With LDA, we obtain for trigonal CdHgTe2 [P3m1] (biaxial ε∥ = +1%, (0001) plane) an average volume per atom of 34.2 A^3/atom. Calculations on Pb3SnRu2O9 [P4/mmm] (+1% biaxial strain in the (100) plane) with PBEsol yield a c-axis lattice parameter of 12.08 Å, a ρ_calc of 9.391 g/cm³, a mean nearest-neighbour (NN) spacing of 2.139 Å, a minimum first-shell coordination distance d_min of Sn of 1.977 Å, a first-shell Sn bond distance (max.) of 2.106 Å and a lattice strain Δd/d0 of the (100) planes of -0.724 %. Calculations on monoclinic In3Cu5O4 [Pm] (at 6 GPa) with PBEsol yield a cell length a of 5.131 Å, a b-axis lattice constant of 6.049 Å, a c-axis lattice parameter of 5.526 Å, a ρ_calc of 7.374 g/cm³, a mean nearest-neighbour (NN) spacing of 1.950 Å and a minimum first-shell coordination distance d_min of O of 1.822 Å. Calculations on an atomically thin sheet of ReSeTe with PBEsol yield a D(E) averaged from about 0.2 eV below to about 0.2 eV above EF of 0.869 states/eV per atom. With r2SCAN, we obtain for cubic TiTa [Pm-3m] (remark: doubtful: it includes the strain energy of another functional's geometry) an E_form of 0.14 eV/atom. In the lab, FePt (P4/mmm) shows an ordered moment of 2.8 μB (for Fe, by neutron diffraction, on a bulk sample). With r2SCAN, we obtain for L10 FePt [P4/mmm] (+1.6% biaxial strain in the (001) plane) a D(E) averaged from about 0.2 eV below to about 0.2 eV above EF of 0.660 states/eV per atom, an average Fermi velocity of 4.812 10⁵ m/s, a spin polarization near the Fermi level of -60.91 %, a maximum local spin moment of 3.273 μ_B and a direction-averaged in-plane stress σip (positive for tension) of 4.277 GPa. Calculations on tetragonal Mo2HfCN2 [I4/mmm] with AM05 (remark: doubtful: it includes the strain energy of another functional's geometry) yield an E_form of -0.66 eV/atom. With r2SCAN, we obtain for rhombohedral Ba2SbTaO6 [R-3] a theoretical smallest direct gap of 1.983 eV. Calculations on rhombohedral Mo2RhNiAl4 [R-3m] (at 8 GPa) with PBE yield a D(E) averaged from about 0.2 eV below to about 0.2 eV above EF of 1.060 states/eV per atom. Calculations on W3MoS8 [P-6m2] with PBE+D3(BJ) yield an average volume per atom of 17.4 A^3/atom. Calculations on monoclinic Tl2ZnZrS4 [C2/m] (biaxial ε∥ = +2%, (001) plane) with PBE yield an average volume per atom of 24.2 A^3/atom. With PBE, we obtain for tetragonal Sr2RuNbO6 [P4/mmm] (uniaxial strain ε = -1% along [001]) a D(E) averaged from about 0.2 eV below to about 0.2 eV above EF of 0.267 states/eV per atom, a spin polarization near the Fermi level of 9.43 % and a maximum local spin moment of 0.268 μ_B. Calculations on an atomically thin sheet of MoSSe (under an in-plane biaxial strain of +2%) with SevenNet-0 (machine-learned potential) yield a wavenumber of the lowest-lying optical phonon at the Brillouin zone centre (negative if imaginary) of 149.2 cm^-1. Calculations on BaCaTi2O6 [Fm-3m] (+0.75% biaxial strain in the (111) plane) with r²SCAN+SOC (remark: doubtful: the result may have an error that comes from the set-up or the analysis) yield a direction-averaged hole mass mh (harmonic mean) of 1.239 m₀. Calculations on trigonal FeRhAsBi [P3m1] with PBE (remark: not the ground state) yield an average volume per atom of 18.4 A^3/atom. Calculations on monoclinic NbMoSe4 [Cm] (uniaxial strain ε = +1.5% along [100]) with GFN1-xTB (tight binding) yield an average volume per atom of 18.5 A^3/atom. Calculations on monoclinic Pb2CGe [Cm] (under biaxial strain of -3% in the (100) plane, other dimensions fixed) with PBEsol (remark: doubtful) yield a D(E) averaged from about 0.4 eV below to about 0.4 eV above EF of 0.324 states/eV per atom and an E_strain of 16.31 meV per atom. Experimentally, Pt (Fm-3m) has a C44 of 76.5 GPa (fcc), a Poisson's ratio of 0.39 (298 K, annealed), a longitudinal speed of sound of 4.08 km/s (ultrasonic), a transverse speed of sound of 1730 m/s (293 K) and a Debye temperature of 220 K (fcc). Calculations on face-centered cubic Pt with PBEsol yield an elastic stiffness coefficient c44 of 79.98 GPa, a polycrystalline Poisson's ratio ν (Hill average) of 0.392, a longitudinal wave velocity of the polycrystalline aggregate of 4.197 km/s, a transverse acoustic velocity vT in polycrystalline form of 1.769 km/s and an elastic-constant Debye temperature TD of 241.4 K. With PBE+D3(BJ), we obtain for hexagonal TaMoS4 [P-6m2] (under biaxial strain of +1% in the (0001) plane, other dimensions fixed) a mean nearest-neighbour (NN) spacing of 2.441 Å, a minimum first-shell coordination distance d_min of Mo of 2.424 Å and a first-shell Mo bond distance (max.) of 2.424 Å. Calculations on VAu4 [I4/m] (+2.4% biaxial strain in the (110) plane) with PBE yield an average volume per atom of 17.5 A^3/atom. With GW (G0W0 from PBEsol), we obtain for orthorhombic Mg2ZnO3 [Immm] a theoretical energy band gap of 4.66 eV. Calculations on hexagonal LiBaBi [P-6m2] with PW91 yield an average volume per atom of 33.9 A^3/atom. With HSE06@PBE, we obtain for tetragonal Sr2ZrPbO6 [P4/mmm] (in the Ba2ZrPbO6 lattice) a theoretical energy band gap of 2.74 eV. With MACE-MPA-0 (machine-learned potential), we obtain for hexagonal AlNbC2 [P-6m2] an elastic stiffness coefficient c44 of 62.88 GPa, a polycrystalline Poisson's ratio ν (Hill average) of 0.327, a longitudinal wave velocity of the polycrystalline aggregate of 7.713 km/s, a transverse acoustic velocity vT in polycrystalline form of 3.911 km/s and an elastic-constant Debye temperature TD of 560.8 K. Calculations on cubic CaF2 [Fm-3m] with SCAN yield an effective mass of electrons of 0.56 m₀. When CrFeCoSi (alloy, Fm-3m) is measured, the saturation moment per atom is 0.705 μB (saturation magnetization). Calculations on CrFeCoSi [F-43m] with PBE (remark: doubtful) yield a net magnetic moment μ of 0.69 μB/atom. With rev-vdW-DF2, we obtain for monoclinic AlBN2 [Cm] (at 12 GPa) a ρ_calc of 3.104 g/cm³, a mean nearest-neighbour (NN) spacing of 1.577 Å, a minimum first-shell coordination distance d_min of B of 1.428 Å, a first-shell B bond distance (max.) of 1.565 Å and a relative change in volume ΔV/V0 of -13.23 %. With HSE06@PBE, we obtain for tetragonal BaPbHf2O6 [I-42m] a theoretical energy band gap of 4.63 eV. With PBEsol, we obtain for tetragonal PbCuPF [P4/mmm] a D(E) averaged from about 0.2 eV below to about 0.2 eV above EF of 0.197 states/eV per atom and an average Fermi velocity of 10.47 10⁵ m/s. With LDA, we obtain for langasite-type Ba3Ga3Si2NbO14 a direction-averaged hole mass mh (harmonic mean) of 3.056 m₀. As measured, unstrained Te (P3121) has a band gap of 0.33 eV. Calculations on trigonal Te (+3.6% axial strain along [0001] at fixed cross-section) with PBE+D3(BJ) yield a theoretical energy band gap of 0.00 eV. Calculations on monoclinic Nb2Mo2Se5Te3 [Pm] with PBE+D3(BJ) yield a D(E) averaged from about 0.4 eV below to about 0.4 eV above EF of 0.434 states/eV per atom.